| Compound | Symmetry | Case | Theory | Remark | Result | experimental value |
|---|---|---|---|---|---|---|
| MgSnS2 | P4/mmm | - | DFT-LDA | - | density of states within about 0.2 eV of the Fermi level 0.066 states/eV per atom | - |
| YGe2 | P6/mmm | - | DFT (PBE) | - | density of states at the Fermi level 0.460 states/eV per atom; mean Fermi velocity 7.195 10⁵ m/s | - |
| TaNbP2 | Imm2 | +1% (010) biaxial strain, out-of-plane dimension fixed | DFT-LDA | - | mean distance to the nearest neighbour 2.521 Å; shortest distance from Nb to its first shell of neighbours 2.524 Å; longest distance from Nb to its first shell of neighbours 2.528 Å | - |
| Zr5C2N3 | R-3m | - | DFT (r2SCAN) | - | density of states within about 0.2 eV of the Fermi level 0.239 states/eV per atom | - |
| Na2VO3 | Cmc21 | using the Na2SiO3 cell parameters | r²SCAN0 | - | magnetic moment 0.17 μB per atom | - |
| Ga5AlP2As4 | R3 | P = 4 GPa | DFT (PBEsol) | - | electron effective mass 0.14 electron masses | - |
| HfTa3NbC5 | Imm2 | -0.75% biaxial strain parallel to (001) | DFT (PBE) | - | longest distance from Nb to its first shell of neighbours 2.248 Å; strain normal to the (001) plane 0.431 % | - |
| Sr3HfMn2O9 | P4mm | - | LDA+U | - | magnetic moment 0.00 μB per atom | - |
| Fe2Co2PdNi3 | Pmm2 | +3% biaxial strain parallel to (001) | DFT (PBEsol) | - | lattice constant a 3.666 Å; lattice constant b 3.676 Å; lattice constant c 6.789 Å; density 9.294 g/cm³; mean distance to the nearest neighbour 2.463 Å; shortest distance from Pd to its first shell of neighbours 2.538 Å | - |
| Zr3Ni3Sb4 | I-43d | - | DFT (r2SCAN) | - | lowest optical phonon at the zone centre (negative if imaginary) 93.72 cm⁻¹ | - |
| TiNbAlC | P-6m2 | 0% unlike-species pairs, P-6m2 ordering | PET-MAD-S 1.6 (machine-learned potential) | - | shear modulus (Hill average) 116.4 GPa; Young's modulus (Hill average) 279.3 GPa; highest zone-centre vibration of the computed cell 623.5 cm⁻¹; energy relative to the P-3m1 order -0.780 meV/atom; Poisson's ratio (Hill average) 0.200; longitudinal speed of sound in a polycrystal 7.692 km/s | - |
| HgZnTe2 | P3m1 | - | DFT (PBEsol) | - | formation energy -0.24 eV per atom | - |
| WSeTe | P-6m2 | - | DFT-LDA | - | theoretical smallest direct gap 0.741 eV | - |
| tolbachite (copper(II) chloride) | - | - | DFT-LDA | - | volume 18.5 Å³ per atom | volume 21.92 Å³/atom (diffraction) |
| Na3Ag2F5 | I4/mmm | - | SevenNet-l3i5 (machine-learned potential) | without LO-TO splitting | highest zone-center phonon 341 cm⁻¹ | - |
| HfVTi2O8 | Cmm2 | +0.5% biaxial strain parallel to (100) | optB86b-vdW | - | largest spin moment on one atom 0.899 μB | - |
| DyPtBi | F-43m | +0.5% biaxial strain in the (001) plane | AM05+U | doubtful: the cells may be in different spin or electronic states, so their differences needn't come from the stated change | density of states within about 0.2 eV of the Fermi level 0.087 states/eV per atom; spin polarisation near the Fermi level -26.91 %; largest spin moment on one atom 4.968 μB | - |
| magnesium oxide | F-43m | using the ZnO cell parameters | PET-OMat-S+D3(BJ) (machine-learned potential) | - | shear modulus (Hill average) 52.29 GPa; Young's modulus (Hill average) 136.0 GPa; elastic constant C11 149.7 GPa; elastic constant C12 95.42 GPa; elastic constant C44 80.95 GPa | unstrained MgO (cubic, Fm-3m): Young's modulus 320 GPa; unstrained MgO (phase not stated): shear modulus 132 GPa (100 K, isotropic average) |
| Pd4SiGe3 | Pm | using the Ni4SiGe3 cell parameters | DFT (PBE) | - | density of states within about 0.2 eV of the Fermi level 0.196 states/eV per atom | - |
| LiMgAs | F-43m | +0.75% uniaxial strain along [001] | DFT (PBE) | - | energy relative to the unstrained cell 0.256 meV/atom; uniaxial stress, positive in tension 0.628 GPa | - |
| scandium aluminate | R3m | - | MACE-MPA-0 (machine-learned potential) | - | elastic constant C11 252.5 GPa; elastic constant C12 80.60 GPa; elastic constant C13 5.30 GPa; elastic constant C33 203.1 GPa; elastic constant C44 -337.5 GPa | - |
| tin disulfide | - | two-dimensional (2D) nanosheet, +1.5% in-plane biaxial strain | DFT-LDA | without LO-TO splitting | highest zone-center phonon 350 cm⁻¹ | - |
| RuCoSi4 | R-3m | - | PET-OMat-S (machine-learned potential) | - | lowest optical phonon at the zone centre (negative if imaginary) 117.7 cm⁻¹ | - |
| HfMoSe5 | I4mm | at 3 GPa | revPBE | - | density of states within about 0.2 eV of the Fermi level 0.603 states/eV per atom | - |
| Zn2SSe | P-4m2 | - | LAK | - | volume 22.0 Å³ per atom | - |
| Hg2SeTe | R3m | +1% biaxial strain in the (10-10) plane | Stillinger-Weber (force field) | - | energy relative to the unstrained cell 1.314 meV/atom; mean in-plane stress, positive in tension 0.680 GPa | - |
| Cd6S3Se2Te | P3m1 | +1.5% biaxial strain parallel to (0001) | hybrid DFT (HSE06) | - | theoretical smallest direct gap 0.826 eV | - |
| magnesium chloride | P42/mnm | - | DFT (PBEsol) | - | mean electronic relative permittivity 3.068; lowest optical phonon at the zone centre (negative if imaginary) 11.18 cm⁻¹ | - |
| scandium tantalate | Pc | - | GW (G0W0 from PBEsol) | - | theoretical smallest direct gap 4.634 eV | - |
| ilmenite-type lithium metaarsenate | R-3 | -1.6% biaxial strain parallel to (0001) | DFT (PBEsol) | - | energy relative to the unstrained cell 7.041 meV/atom; mean in-plane stress, positive in tension -6.953 GPa | - |
| spinel cobalt rhodite | - | +1% biaxial strain parallel to (001) | mBJ | - | theoretical smallest direct gap 2.434 eV | - |
| Mg2SnGeO6 | R3 | - | MACE-MPA-0 (machine-learned potential) | without LO-TO splitting | highest zone-center phonon 634 cm⁻¹ | - |